Calculated properties

FePd in Pm-3m by rev-vdW-DF2 (remark: not the ground state) => V/N 13.8 Å³ per atom
cubic perovskite SrCoO3 in Pm-3m, under biaxial strain of -2% in the (111) plane by GGA-PBEsol => magnetization M 0.49 μB per atom [experiment: SrCoO3 (Pm-3m): net moment = 0.5 μB/atom (on a bulk sample)]
gold bismuth antimonide (AuBi2Sb2) in Aea2 by GGA-PBEsol => mean density of states in a window of roughly ±0.2 eV centred on EF 0.430 states/eV per atom
hafnium niobium carbide (HfNbC2) in R-3m, keeping the TaNbC2 lattice by GGA-PBEsol => mean density of states in a window of roughly ±0.2 eV centred on EF 0.267 states/eV per atom
Y2O3 in P21/m by r²SCAN => ΔE relative to R-3c 28.88 meV/atom
Sn2SiC in R3m, at 4 GPa by r²SCAN => mean density of states in a window of roughly ±0.2 eV centred on EF 0.377 states/eV per atom, mean magnitude of the group velocity on the Fermi surface 7.855 10⁵ m/s
AlBN2 in Cm, under biaxial strain of -0.8% in the (100) plane by LDA => calculated bandgap 2.93 eV
NiAuSn8 intermetallic in C222, uniaxial [010] strain of -2.25%, laterally clamped by MACE-MPA-0 (machine-learned potential) => total energy per atom referenced to zero strain 3.398 meV/atom, axial stress under uniaxial loading (tensile positive) -2.015 GPa
gamma-Ge3N4 in Fd-3m by GGA-PBEsol => V/N 10.0 Å³ per atom
magnesium scandium gallium oxide (MgScGaO4) in R3m, under biaxial strain of +1.6% in the (0001) plane by GGA-PBEsol => V/N 11.4 Å³ per atom
manganese zinc sulfide (MnZnS2) in Cm by GGA-PBEsol => calculated bandgap 1.00 eV
indium fluoride (InF3) in Pm-3m by LDA (remark: doubtful; without LO-TO splitting) => highest Γ-point phonon frequency 573 1/cm